{"formula": "hexagonal bismuth tellurochloride", "sg": "#186", "xc": "PET-MAD-S 1.6+D3(BJ) (machine-learned potential)", "enthalpy of formation [eV atom⁻¹]": -0.73, "measured": "formation enthalpy = -165 kJ/mol (give or take 0.023, at 298 K, from vapour pressures)"}
{"formula": "Ga4N3Sb", "sg": "P3m1", "case": "at 1 GPa", "xc": "GFN1-xTB (tight binding)", "average volume per atom [Å3/atom]": 15.3}
{"formula": "β-silicon nitride", "sg": "#176", "case": "+1.5% equibiaxial strain in (0001)", "xc": "PBE", "average volume per atom [Å3/atom]": 10.9, "measured": "unstrained Si3N4 (P63/m): volume = 10.39 Å³/atom (200 K, diffraction)"}
{"formula": "GaSe", "case": "sheet, on the lattice of GaS", "xc": "rSCAN", "electron affinity [eV]": 3.59}
{"formula": "TaHf2N3", "sg": "Cm", "xc": "r2SCAN", "⟨d⟩ from the Hf site to its 6 NNs [Å]": 2.274}
{"formula": "GeSn5N8", "sg": "Pm", "xc": "PBE", "incompressibility [GPa]": 83}
{"formula": "monoclinic LiAuI4", "sg": "#14", "case": "+1.5% equibiaxial strain in (001)", "xc": "LAK", "m_h* (harmonic average over directions) [m_0]": 0.891}
{"formula": "L12 Pt3Sn", "case": "under 7.5 GPa", "xc": "PBE", "average volume per atom [Å3/atom]": 16.3, "measured": "Pt3Sn (Pm-3m) at ambient pressure: volume = 16.00 Å³/atom (diffraction)"}
{"formula": "tetragonal TaMoCo6", "sg": "#123", "xc": "PET-OMat-S (machine-learned potential)", "average volume per atom [Å3/atom]": 11.8}
{"formula": "Pd5Ni3", "sg": "Cmm2", "xc": "PBE", "net magnetic moment μ [μB per atom]": 0.50}
{"formula": "orthorhombic TlInSeTe", "sg": "#46", "case": "+1% equibiaxial strain in (010)", "xc": "PBE", "average volume per atom [Å3/atom]": 33.0}
{"formula": "cubic MgAg2In", "sg": "#225", "case": "uniaxial [111] strain of -4.5%, laterally clamped", "xc": "PBEsol", "uniaxial stress (+ tensile, − compressive) [GPa]": -9.300}
{"formula": "rhombohedral ordered In0.5GaAl0.5O3", "sg": "#146", "xc": "PBEsol+D3(BJ)", "remark": "doubtful", "m_h* (harmonic average over directions) [m_0]": 1.509}
{"formula": "tetragonal SnPbO2", "sg": "#99", "xc": "r²SCAN+rVV10", "average volume per atom [Å3/atom]": 18.4}
{"formula": "tetragonal ordered Sr0.5Ca0.5TiO3", "sg": "#107", "xc": "PBE", "enthalpy of formation [eV atom⁻¹]": -3.14}
{"formula": "trigonal InGa2As2Sb", "sg": "#156", "case": "+1.2% axial strain in the [1-100] direction", "xc": "MACE-MPA-0 (machine-learned potential)", "energy difference ΔE with respect to the unstrained lattice [meV atom⁻¹]": 0.633, "uniaxial stress (+ tensile, − compressive) [GPa]": 0.613}
{"formula": "laurite (ruthenium disulfide)", "case": "+0.75% equibiaxial strain in (001)", "xc": "PBEsol", "average volume per atom [Å3/atom]": 14.6, "measured": "unstrained RuS2 (Pa-3): volume = 14.72 Å³/atom (diffraction)"}
{"formula": "tetragonal Na2Sn2O5", "sg": "#123", "xc": "r2SCAN", "remark": "doubtful", "DOS within ~0.2 eV of E_F [states/eV per atom]": 0.023}
{"formula": "rock-salt zinc oxide", "case": "-0.5% equibiaxial strain in (001)", "xc": "r²SCAN+D3(BJ)-ATM", "lowest optical-branch frequency at the BZ center (negative for an imaginary mode) [1/cm]": 224.9}
{"formula": "monoclinic TaMoPt4Si6", "sg": "#6", "case": "+1.6% axial strain in the [001] direction", "xc": "MACE-MPA-0 (machine-learned potential)", "average volume per atom [Å3/atom]": 15.2}
{"formula": "CdCuAl4O8", "sg": "F-43m", "xc": "MACE-MPA-0 (machine-learned potential)", "incompressibility [GPa]": 168}
{"formula": "rhombohedral ordered Sc0.2Ga0.4Al0.4N", "sg": "#160", "case": "under 10 GPa", "xc": "PBEsol", "average volume per atom [Å3/atom]": 11.0}
{"formula": "CsCl-type TiCu", "case": "P4/mmm starting geometry", "xc": "MACE-MPA-0 (machine-learned potential)", "ΔE relative to the CuPt-type structure [meV atom⁻¹]": -135.8}
{"formula": "monoclinic NaHTeO4", "sg": "#14", "xc": "HSE06@PBE", "computed min. direct gap [eV]": 4.288}
{"formula": "FeAs2", "sg": "Pnnm", "xc": "r2SCAN", "computed E_gap [eV]": 0.51, "measured": "band gap = 0.2 eV (marcasite/loellingite type, 300 to 550 K, thermal gap, from slope Eg/2kT, resistivity vs temperature)"}
{"formula": "Ge3Si", "sg": "C2/m", "xc": "PBEsol", "enthalpy of formation [eV atom⁻¹]": 0.02}
{"formula": "orthorhombic silver bismuth tetraiodide", "sg": "#74", "case": "shear strain of +4.5% between the [100] and [001] directions", "xc": "r2SCAN", "mean distance to the closest neighbouring atom [Å]": 3.057, "minimum first-shell distance around I [Å]": 3.005, "maximum first-shell bond length around iodine [Å]": 3.312}
{"formula": "B2 MnZn", "case": "-0.8% equibiaxial strain in (001)", "xc": "optB88-vdW", "DOS within ~0.4 eV of E_F [states/eV per atom]": 0.681, "largest on-site spin moment [μ_B]": 3.275, "measured": "unstrained Mn0.50Zn0.50 (alloy, β1, CsCl type, Pm-3m): ordered moment = 3.4 μB (for Mn, canted, total Mn moment, neutron diffraction)"}
{"formula": "CoNi3Si2", "sg": "Pmc21", "xc": "r2SCAN", "enthalpy of formation [eV atom⁻¹]": -0.48}
{"formula": "Y2AlBN4", "sg": "Cm", "xc": "rev-vdW-DF2", "m_h* (harmonic average over directions) [m_0]": 1.888}
{"formula": "Cu6SeS5", "sg": "P3m1", "case": "+4.5% shear strain between [0001] and [1-100]", "xc": "PBEsol", "mean distance to the closest neighbouring atom [Å]": 2.214, "minimum first-shell distance around S [Å]": 2.109, "maximum first-shell bond length around sulfur [Å]": 2.350}
{"formula": "trigonal GaIn2B3Sb6", "sg": "#156", "xc": "r2SCAN", "computed E_gap [eV]": 0.00}